Calculated properties

Q: What does DFT-r2SCAN give for kesterite Cu2BeSnS4?
A: The formation energy from the elements is -0.6 eV/atom.

Task: estimate the r2SCANh result for Mg4ZnSe5 (R3m).
Answer: formation energy from the elements -1.4 eV/atom

Task: estimate the r2SCAN+U result for Ca3Mo2O7 (Cc, monoclinic).
Answer: formation energy from the elements -2.7 eV/atom

Q: What does DFT-r2SCAN give for Li2V6O13 (C2/m, monoclinic)?
A: The formation energy from the elements is -2.6 eV/atom.

Task: estimate the DFT-r2SCAN result for RbScSe2 (R-3m, rhombohedral).
Answer: formation energy from the elements -1.9 eV/atom

Q: What does DFT-r2SCAN give for Li3ScCl6 (C2, monoclinic)?
A: The formation energy from the elements is -2.2 eV/atom.

Task: estimate the DFT-HSE06 result for CeSiO4 (I41/amd).
Answer: formation energy from the elements -3.2 eV/atom
When it is measured, the formation enthalpy is -1972 kJ/mol (powder, 298 K, oxide melt solution calorimetry).

Q: What does DFT-r2SCAN give for VH2 (I4/mmm)?
A: The formation energy from the elements is -0.3 eV/atom.

Q: What does DFT-r2SCAN give for antiperovskite Mg3AsN (Pm-3m)?
A: The formation energy from the elements is -0.9 eV/atom.

Task: estimate the DFT-r2SCAN result for Ni2MnIn (Fm-3m, cubic).
Answer: formation energy from the elements -0.2 eV/atom
Experiment gives it a formation enthalpy of -97.99 kJ/mol (298 K, direct reaction calorimetry).

Q: What does DFT-r2SCAN give for CoTeO4 (P21/c, monoclinic)?
A: The formation energy from the elements is -1.1 eV/atom.

Q: What does r2SCAN+rVV10 give for LaPd5Sb (R-3, rhombohedral)?
A: The formation energy from the elements is -0.7 eV/atom.

Task: estimate the DFT-r2SCAN result for MnGa2 (P4/mmm, tetragonal).
Answer: formation energy from the elements -0.2 eV/atom

Q: What does DFT-r2SCAN give for Ti4C3O (R-3m)?
A: The formation energy from the elements is -1.5 eV/atom.

Task: estimate the r2SCAN+rVV10 result for Y(OH)2Cl (P21/m).
Answer: formation energy from the elements -2.4 eV/atom

Task: estimate the r2SCAN+rVV10 result for Mg2ZnS3 (Cmc21, orthorhombic).
Answer: formation energy from the elements -1.4 eV/atom

Task: estimate the DFT-r2SCAN result for Ni2GaGe3 (P-4m2, tetragonal).
Answer: formation energy from the elements -0.2 eV/atom

Task: estimate the r2SCAN+U result for TiV2O7 (Pa-3).
Answer: formation energy from the elements -2.6 eV/atom

Task: estimate the DFT-HSE06 result for Mg3Nb6O11 (P-3m1, trigonal).
Answer: formation energy from the elements -2.6 eV/atom

Q: What does DFT-HSE06 give for Ca4IrO6 (R-3c, rhombohedral)?
A: The formation energy from the elements is -2.4 eV/atom.

Q: What does DFT-r2SCAN give for double perovskite lanthanum magnesium titanate?
A: The formation energy from the elements is -3.6 eV/atom.

Q: What does DFT-r2SCAN give for Sr6P3N (Ia-3, cubic)?
A: The formation energy from the elements is -1.0 eV/atom.

Q: What does DFT-r2SCAN give for Nb21S8 (I4/m)?
A: The formation energy from the elements is -0.7 eV/atom.

Task: estimate the r2SCAN+U+rVV10 result for BaV3O8 (P21/m).
Answer: formation energy from the elements -2.7 eV/atom